Compound	Symmetry	System	Theory	Result	measured
tetragonal Mo3ReSi8	P4/mmm	-	DFT (r2SCAN)	shear modulus 181.8 GPa; Young's modulus E 430 GPa	-
Li2BaCr2O8	R-3	-	DFT (r2SCAN)	enthalpy of formation -2.3 eV atom⁻¹	-
orthorhombic FeCo3B4	Pmm2	-	DFT (r2SCAN)	total magnetic moment per atom 0.0 μ_B/atom	-
AlTiMoO6	Cmmm	-	hybrid DFT (HSE06)	theoretical band gap 1.8 eV	-
trigonal Co7Mo9N16	P-3m1	double counting: fixed, kelvin: 600	PBEsol+DMFT at 600 K with a fixed double counting	minimum of the magnetic-ion character at the VBM and at the CBM (DMFT, 0 if gapless or if the gap is set by a wide band) 0.0 %; site-averaged persistent magnetic moment μ_Co in DMFT 2.0 μB	-
triclinic Li3IrO4	P-1	-	DFT (r2SCAN)	D_calc 6.39 g/cc; signed distance to the hull of all other phases (positive above) 25 meV atom⁻¹; cohesion energy 4.53 eV atom⁻¹	-
BeTiN2	P3m1	-	DFT (r2SCAN)	total magnetic moment per atom 0.0 μ_B/atom	-
trigonal MgZn2As2	P-3m1	-	hybrid DFT (HSE06)	theoretical band gap 0.7 eV	-
rock-salt ScS	Fm-3m	-	r2SCAN+rVV10	atomic volume 18 Å³ per atom	volume = 17.23 Å³/atom (diffraction)
WNBr3	P-421m	-	r2SCAN+rVV10	total magnetic moment per atom 0.0 μ_B/atom	-
MgIn2SiP4	Pc	-	DFT (r2SCAN)	D_calc 3.62 g/cc; signed distance to the hull of all other phases (positive above) 10 meV atom⁻¹; cohesion energy 3.53 eV atom⁻¹	-
triclinic Na4FeO5	P-1	-	r2SCAN+U	mass of O2 liberated in step 1 per unit mass of starting material 7.0 %	-
RbAgC2	P4/mmm	-	DD-RSH-CAM with spin-orbit coupling	theoretical band gap 5.0 eV	-
monoclinic AgCoF3	P21/m	start: HSE06	spin-polarised G₀W₀@HSE06 (with PBE+U's spin-orbit coupling added)	QP band gap Eg (G0W0/HSE06, with SOC) 4.41 eV; conduction-band-edge exchange splitting ΔEex (G₀W₀/HSE06 + SOC) 0.00 eV; E(lowest empty d) − E_CBM (G₀W₀/HSE06 + SOC) 2.56 eV	-
monoclinic PdHfS3	C2/m	-	hybrid DFT (HSE06)	theoretical band gap 0.0 eV	-
hexagonal Fe3As	P63/mmc	-	DFT (r2SCAN)	total magnetic moment per atom 2.0 μ_B/atom	-
Ba3Pt3F16	P-1	-	GW (G₀W₀@HSE06)	theoretical band gap 5.6 eV	-
trigonal PdAs2O6	P-31m	-	DFT (r2SCAN)	bulk modulus K 166 GPa	-
monoclinic Fe4CrO8	C2/m	-	r2SCAN+U	enthalpy of formation -1.7 eV atom⁻¹	-
LiAgCl2	P63mc	-	hybrid DFT (HSE06)	theoretical band gap 4.2 eV	-
TiIrGe	Pnma	no spin	DFT (r2SCAN)	shear modulus 82 GPa; Young's modulus E 216 GPa	-
trigonal MgBe2As2	P-3m1	-	DFT (r2SCAN)	shear modulus 53 GPa; Young's modulus E 130 GPa	-
trigonal NaY(CO3)2	P-31c	-	hybrid DFT (HSE06)	theoretical Eg (direct) 6.34 eV	-
monoclinic Hg2O	P21/c	-	r2SCAN+rVV10	atomic volume 19 Å³ per atom	-
orthorhombic CoCr2O7	Cmcm	-	r2SCAN+U	atomic volume 16 Å³ per atom	-
orthorhombic Sr2CrO3	Imm2	-	r2SCAN+U	atomic volume 15 Å³ per atom	-
tetragonal Ta3MnFe2	P4/mmm	-	DFT (r2SCAN)	enthalpy of formation -0.1 eV atom⁻¹	-
tetragonal AgFeO3	P4/mbm	-	DFT (r2SCAN)	D_calc 6.84 g/cc; signed distance to the hull of all other phases (positive above) 146 meV atom⁻¹; cohesion energy 4.00 eV atom⁻¹; density of states at the Fermi energy 0.26 per eV per atom	-
cubic CdZrF6	Fm-3m	-	DFT (r2SCAN)	D_calc 3.48 g/cc; signed distance to the hull of all other phases (positive above) 37 meV atom⁻¹; cohesion energy 4.94 eV atom⁻¹	-
tetragonal Tl2ZnSnSe4	I-4	-	HSEsol	enthalpy of formation -0.5 eV atom⁻¹	-
tetragonal K2HgSnPo4	I-42m	-	r2SCAN+rVV10	bulk modulus K 20 GPa	-
DyNi4B4	P42/n	-	DFT-PBE	atomic volume 11 Å³ per atom	-